First-principles data

Task: estimate the HSE06 result for cuprite Cu2O (uniaxial [111] strain of +3%).
Answer: calculated band gap 2.01 eV
In experiments on unstrained Cu2O (Pn-3m), the band gap is 2.2 eV (0 K).

Q: What does r2SCAN give for NiGe2 (Cmce) (biaxially strained by -2% in the (001) plane)?
A: The lattice parameter a is 10.62 Å, the unit cell dimension b is 5.621 Å, the lattice parameter c is 5.807 Å, the ρ_calc is 7.819 g/cm³, the average nearest-neighbor distance ⟨dNN⟩ is 2.464 Å and the shortest center-to-vertex distance in the Ge coordination polyhedron is 2.455 Å.
Experiment gives NiGe2 (Cmce) a = 10.83, b = 5.763, c = 5.762 Å (on the paper's own axes).

Q: What does PBEsol give for ordered Si1.5Ge0.5C (Cm)?
A: The formation enthalpy is 0.19 eV atom⁻¹.

Task: estimate the PBE result for Ca2TiSnO6 (Pmm2).
Answer: calculated minimum direct band gap 3.231 eV

Q: What does PET-OMAD-S (machine-learned potential) give for PdZnPb8 (C222)?
A: The formation enthalpy is -0.03 eV atom⁻¹.

Q: What does PBEsol give for ordered Ga0.5Al0.5As (P3m1) (biaxially strained by -2% in the (0001) plane)?
A: The lowest zone-center optical phonon frequency (negative if imaginary) is 58.23 cm⁻¹.

Q: What does SevenNet-0 (machine-learned potential) give for Cu5NiSn2 (Pmm2) ([010] axis strained by +1.6%, remaining dimensions unchanged)?
A: The E_strain is 1.694 meV/atom and the uniaxial stress (tension positive) is 2.317 GPa.

Task: estimate the HSE06@PBE result for cubic Ba2BiTaO6 (Fm-3m).
Answer: calculated band gap 3.87 eV
In experiments on Ba2BiTaO6 (R-3), the band gap is 3.2 eV (film, 40 nm, optical absorption).

Task: estimate the PBEsol result for a freestanding sheet of Sn2TeS2Se.
Answer: lattice parameter a 3.747 Å, unit cell dimension b 6.583 Å, average nearest-neighbor distance ⟨dNN⟩ 2.653 Å and vertical distance between the top and bottom atoms 3.448 Å

Q: What does revTPSS give for rocksalt ZrN (Fm-3m)?
A: The average volume per atom is 12.0 Å^3/atom.
As measured, it has a volume of 11.99 Å³/atom (diffraction).

Task: estimate the r2SCAN result for Ga5AlN6 (P3m1) (biaxially strained by -2.4% in the (10-10) plane).
Answer: E_strain 17.02 meV/atom and half-trace of the in-plane stress tensor (compression negative) -10.35 GPa

Q: What does r2SCAN give for ordered Sn0.5Ge0.5O2 (I41md)?
A: The calculated band gap is 1.73 eV.

Task: estimate the PBE0 result for AlIn5PAs5 (Pm).
Answer: calculated band gap 1.43 eV

Task: estimate the PBEsol result for a freestanding sheet of ordered ZrSe1.5Te0.5.
Answer: E_vac − E_CBM 5.50 eV

Q: What does PBEsol give for ordered Sc0.6In0.4N (R-3m) (uniaxial [0001] strain of -1%)?
A: The average volume per atom is 11.7 Å^3/atom.

Task: estimate the MACE-MPA-0 (machine-learned potential) result for bcc V.
Answer: average volume per atom 13.2 Å^3/atom
When it is measured, the volume is 13.82 Å³/atom (diffraction).

Q: What does LDA give for IrNiSi2 (P4mm)?
A: The ρ_calc is 10.27 g/cm³, the average nearest-neighbor distance ⟨dNN⟩ is 2.340 Å, the lattice parameter a is 3.184 Å, the lattice parameter c is 4.897 Å and the mean bond length between the Ir site and its 6 nearest neighbours is 2.442 Å.

Task: estimate the r2SCAN result for Pt3Ga7 (Im-3m) (remark: doubtful).
Answer: average DOS within approximately ±0.4 eV of the Fermi level 0.253 states/eV per atom

Q: What does r2SCAN give for CaO2 (I4/mmm) (constrained to the SrO2 lattice)?
A: The average nearest-neighbor distance ⟨dNN⟩ is 1.861 Å and the mean bond length between the Ca site and its 10 nearest neighbours is 2.607 Å.

Task: estimate the LDA result for Co3Cu4 (R-3m) (remark: doubtful: it includes the strain energy of another functional's geometry).
Answer: formation enthalpy 0.14 eV atom⁻¹

Q: What does PBE give for Ga4PAsSb2 (Pm) (uniaxial [100] strain of +2.4%)?
A: The lattice parameter a is 6.036 Å, the unit cell dimension b is 4.159 Å, the lattice parameter c is 8.344 Å, the ρ_calc is 4.981 g/cm³, the average nearest-neighbor distance ⟨dNN⟩ is 2.498 Å and the shortest center-to-vertex distance in the P coordination polyhedron is 2.402 Å.

Q: What does LDA give for CdSiCSe (P3m1)?
A: The average DOS within approximately ±0.2 eV of the Fermi level is 0.319 states/eV per atom and the ⟨vF⟩ is 3.093 10⁵ m/s.

Task: estimate the HSE06@PBE result for CdSSe4 (Pmn21) ([100] axis strained by +1.6%, remaining dimensions unchanged).
Answer: calculated minimum direct band gap 1.326 eV

Q: What does PBE+U give for Eu2RuGe3 (P63/mmc)?
A: The formation enthalpy is -0.41 eV atom⁻¹.